Simulation summary

Crystal; Space group; System; Functional; Remark; Result; measured
Sr10Ca2Ga4Al10O32Te; I-4, #82; -; r²SCAN; -; "modulus of rigidity (G) 50 GPa; Young's modulus 127 GPa"; -
(10-1)-oriented KNbSe2 surface; P21/m, #11; -; r²SCAN+rVV10; -; vacuum work function 3.26 eV; -
RbTm5S8; C2/m, #12; substitutional phosphorus on the sulfur site; the study of a defect (r²SCAN+rVV10, against HSE06's band edges, with one trapped carrier's self-interaction removed); -; defect formation energy for a midgap Fermi level, minimized over the allowed atomic chemical potentials 1.35 eV; -
Ni4Pt4Cu6Sb5; I-4; -; r²SCAN; -; formation energy from the elements -0.09 eV per atom; -
(100)-oriented Ba2PtAu2 surface; C2/m, #12; -; r²SCAN; -; vacuum work function 1.76 eV; -
LiCu3Si2O6; C2/m, #12; -; HSE; -; formation energy from the elements -1.88 eV per atom; -
Ti3N2; Cmcm, #63; -; r²SCAN; -; formation energy from the elements -1.62 eV per atom; -
Nb3I7; Cmce; (111) surface; r²SCAN+rVV10; -; surface energy γ 0.18 J m-2; -
AgCuGaBS4; I-4, #82; -; r²SCAN+rVV10; -; cell volume per atom 17.2 Å³ per atom; -
GdGaAl22Ge6O48; P1; -; r²SCAN; the magnetic order is undecided; site magnetic moment (max.) 6.79 Bohr magnetons; -
CsWO3F; P-1; -; DD-r²SCANH with spin-orbit coupling; -; offset of the lowest direct gap above the band gap computed with DD-r²SCANH 0.02 eV; -
(10-10)-oriented barium cyanamide surface; R3c, #161; -; r²SCAN; -; surface energy γ 0.27 J m-2; -
(112)-oriented VBO4 surface; I-4, #82; -; r²SCAN; -; surface energy γ 0.32 J m-2; -
Zr4Nb4Si8Sb4Se3S; P4mm, #99; -; r²SCAN; -; "elongation of the crystal's equilibrium form 1; equilibrium morphology flatness 9.52; area fraction of the dominant facet family in the Wulff shape 83 %; surface energy weighted by Wulff facet area fractions 0.37 J m-2; degree of sphericity of the equilibrium crystal habit 0.46"; -
BiCdSbO6; P312, #149; -; r²SCAN; -; net magnetic moment μ 0.00 μ_B/atom; -
Lu4Ta12O35Se; Cm, #8; -; r²SCAN; -; cell volume per atom 12.3 Å³ per atom; -
(103)-oriented LaCuBi2 surface; P4/nmm, #129; -; r²SCAN+rVV10; -; surface energy γ 0.90 J m-2; -
Cs3Ti2ON3; Pnma; -; r²SCAN; -; "theoretical density 4.39 g/cm^3; atomization energy per atom 4.51 eV per atom"; -
RbNaLu2O4; P-6m2, #187; -; r²SCAN; -; "Eb (hydrogenic donor) 43.41 meV; effective Bohr radius of a hydrogenic donor 12.2 angstrom; effective static dielectric constant seen by a point charge 13.5"; -
LiIrO2; R-3m; -; r²SCAN; -; formation energy from the elements -1.19 eV per atom; -
BaTi6O12; R-3; -; r²SCAN; -; cell volume per atom 11.8 Å³ per atom; -
Sr5Ta4O15; P-3c1, #165; -; r²SCAN; -; bulk modulus 138 GPa; -
SrLaCuO4; I4mm, #107; -; r²SCAN; -; bulk modulus 147 GPa; -
Pt2SbAs3; P21; (001) surface; r²SCAN+rVV10; -; surface energy γ 1.29 J m-2; -
Mg4Re25; I-43m, #217; -; r²SCAN; -; "theoretical density 17.84 g/cm^3; decomposition energy ΔEd (compound minus competing phases) 2 meV atom⁻¹; atomization energy per atom 6.75 eV per atom; D(EF) 0.49 per eV per atom"; -
copper(I) tetrabromoaluminate; Pnma, #62; substitutional selenium on the bromine site; r²SCAN+rVV10, against HSE06's band edges; -; "donor ionization energy ΔED from the conduction band edge 3.34 eV; acceptor level position above Ev 1.94 eV; depth of the defect's deepest level from the nearer band edge 1.94 eV; classical capture barrier height in the configuration coordinate diagram 1.95 eV"; -
zinc-blende GaP; F-43m; -; r²SCAN+rVV10; -; cell volume per atom 20.1 Å³ per atom; volume 20.24 Å³/atom (diffraction)
Cd2Zn2Ti9N8; P-3m1; -; r²SCAN; -; "surface energy weighted by Wulff facet area fractions 0.95 J m-2; area fraction of the dominant facet family in the Wulff shape 66 %; equilibrium morphology flatness 3.74; elongation of the crystal's equilibrium form 1; degree of sphericity of the equilibrium crystal habit 0.67; formation energy E_f of 5 nm NPs -1.393 eV per atom"; -
(10-10)-oriented Tl2TiF6 surface; P-3m1, #164; -; GGA-PBEsol; -; surface energy γ 0.12 J m-2; -
ThTe4; P4/nbm, #125; -; r²SCANh; -; cell volume per atom 36.6 Å³ per atom; -
(11-21)-oriented hexagonal nickel nitride surface; -; -; r²SCAN; on (11−21), next to Ni; r2SCAN final-state (FS) energy of H2S split into neighbouring adsorbates -1.83 eV; -
Mg4Sn11Te16; P4/mmm; (100) surface; r²SCAN+rVV10; -; surface energy γ 0.36 J m-2; -